tin [Pm-3m]
functional: GGA-PBE
mean atomic volume: 30 Å³/atom
experimental value: Sn (I41/amd): volume = 27.05 Å³/atom (diffraction)